Calculated properties

We ran PBEsol on Al(Sn) (6-fold site) in Co3Sn2S2 (R-3m, rhombohedral) (1/8 substitution) and found that its a-axis lattice constant is 5.256 Å, its unit-cell parameter c is 12.95 Å, its average bond length at the dopant site (6 nearest neighbors) is 2.613 Å and its change in average atomic volume is -1.559 %.

When Pb(In) (next to 3 As and 1 P) in In2GaPAs2 (P3m1, trigonal) (1/8 substitution) is calculated with PBE, the calculated E_gap (HOMO-LUMO) is 0.000 eV.

When Sb(Ti) in TiSnS2Se2 (P3m1, trigonal) (1/4 substitution) is calculated with PBE (remark: doubtful: it includes the strain energy of another functional's geometry), the ΔE_sub is 3.21 eV.

We ran r²SCAN on the (110) face of Fe2CoNi (P4/mmm, tetragonal) (6.0 Å slab) and found that its calculated Eg is 0.00 eV.

We ran PBE+D3(BJ) on RbLaCl4 (R-3m) (remark: doubtful) and found that its harmonic average of the effective mass of holes over crystal directions is 1.880 mₑ.

When neutral V(Hf) (next to 6 N) in Hf3CN2 (P-3m1, trigonal) (24-atom cell, μi = μi(pure element)) is calculated with r²SCAN (remark: doubtful), the formation energy E_f is 2.56 eV.

We ran PBE on the (100) face of TiCd (P4/nmm, tetragonal) (8.6 Å slab) and found that its E_surf is 1.29 J/m^2.

When PtNiAl2 (Pmn21, orthorhombic) is calculated with PBE, the heat of formation is -0.74 eV/atom.

When ordered Hf0.5Zr0.5TiN2O (P1, triclinic) is calculated with PBE, the average volume per atom is 11.8 Å^3/atom.

When neutral Bi(Sb) in BiSbSeTe2 (R3m, rhombohedral) (35-atom cell, μi = μi(pure element)) is calculated with PBE+D3(BJ), the formation energy E_f is -0.29 eV.

When the (100) surface of ZrO2 (P42/nmc) (7.2 Å film) is calculated with PBEsol, the average nearest-neighbour interatomic distance is 2.007 Å, the film thickness measured between the outermost atomic centers is 5.667 Å and the minimum distance between any two atoms is 1.989 Å.

When a vanadium-for-Ti substitution in cubic SrTiO3 (with 25% vanadium) is calculated with mBJ, the calculated largest gap near EF is 1.880 eV and the calculated E_gap (HOMO-LUMO) is 0.000 eV. Experimentally, undoped SrTiO3 (Pm-3m) has a band gap of 3.2 eV (powder, photoelectrochemical photocurrent spectrum).

We ran r²SCAN on C(N) (site 1 of 8) in ordered Si0.5Ge2.5N4 (Pm, monoclinic) (1/16 substitution) and found that its net magnetic moment of the simulation cell (spin only) is 1 μ_B and its maximum spin magnetic moment on a single atom is 0.413 μ_B.

When the (001) face of MgTiO3 (C2/m, monoclinic) (19.1 Å slab) is calculated with PBEsol, the E_surf is 0.63 J/m^2.

We ran PBE on Mg(Na) (site 2 of 2) in ordered NaTa0.5Nb0.5O3 (R3, rhombohedral) (1/6 substitution) and found that its calculated largest gap near EF is 2.632 eV and its calculated E_gap (HOMO-LUMO) is 0.000 eV.

When N(O) in CaCl2-type GeO2 (Pnnm, orthorhombic) (doped at 1 in 16, biaxially strained by -1% in the (100) plane) is calculated with PBEsol, the net magnetic moment of the simulation cell (spin only) is 1 μ_B.

We ran PBE+D3 on alpha-ZnCl2 and found that its calculated Eg is 4.16 eV.

We ran PBEsol on the (110) face of pyrite-type NiS2 (7.8 Å slab) and found that its average nearest-neighbour interatomic distance is 2.124 Å, its film thickness measured between the outermost atomic centers is 7.626 Å and its minimum distance between any two atoms is 2.040 Å.

When the (11-20) face of ZnO (6.6 Å slab) is calculated with PBE, the ionization potential (IP) is 6.12 eV. When ZnO (P63mc) is measured, the ionisation energy is 8 eV (approximate).

We ran HSE06@PBE on the (100) surface of Y2Si3N4O3 (P-421m) (11.5 Å film) and found that its E_vac − E_CBM is 2.49 eV.

We ran PBEsol on ordered Hg0.25Mg0.25Zn0.5S0.5Se0.5 (Ima2, orthorhombic) and found that its electron band mass is 0.11 mₑ.

We ran PBEsol on the (010) surface of Li2FeCoO4 (C2/m) (5.6 Å film) (remark: doubtful: the gap is so narrow that the bands may be crossed or inverted) and found that its calculated Eg is 0.11 eV.

We ran PBE on Al substituting for Ge in SnGe2SiO8 (C2) (1 in 4) and found that its net magnetic moment of the simulation cell (spin only) is 1 μ_B and its maximum spin magnetic moment on a single atom is 0.167 μ_B.

We ran LDA on CdFeO2 (I4122, tetragonal) and found that its D(E) averaged from about 0.4 eV below to about 0.4 eV above EF is 0.564 states/eV per atom, its spin polarization around the Fermi energy is -65.08 % and its maximum spin magnetic moment on a single atom is 2.889 μ_B.

When the (110) face of cubic SrF2 (14.3 Å slab) is calculated with HSE06, the E_vac − E_CBM is 0.91 eV.

We ran PBE on Hf3ZrCN3 (Pmm2) and found that its D(E) averaged from about 0.4 eV below to about 0.4 eV above EF is 0.279 states/eV per atom.

When Al(Sn) in SnSi2C3 (P3m1, trigonal) (1/4 substitution) is calculated with PBEsol, the calculated largest gap near EF is 0.648 eV and the calculated E_gap (HOMO-LUMO) is 0.000 eV.

We ran WC on S(Cl) in LaCl3 (P-3, trigonal) (1/18 substitution) and found that its net magnetic moment of the simulation cell (spin only) is 1 μ_B and its maximum spin magnetic moment on a single atom is 0.788 μ_B.

We ran PBE on Cl(O) (site 2 of 2) in SbNiO3 (R3, rhombohedral) (1/24 substitution) and found that its net magnetic moment of the simulation cell (spin only) is 1 μ_B and its maximum spin magnetic moment on a single atom is 1.430 μ_B.

We ran r²SCAN+rVV10 on a free-standing 2D crystal of PdTaNbS6 (Cm, monoclinic) (2-layer) and found that its electron work function is 5.71 eV.

We ran EAM (force field) on the (110) surface of Cu (Fm-3m) (7.6 Å film) and found that its E_surf is 1.48 J/m^2. Experiment gives Cu (Fm-3m) a mean surface energy of 1.67 J/m².

We ran PBE on CaWO4 (I41/a, tetragonal) and found that its average volume per atom is 13.5 Å^3/atom. When it is measured, the volume is 13.03 Å³/atom (diffraction).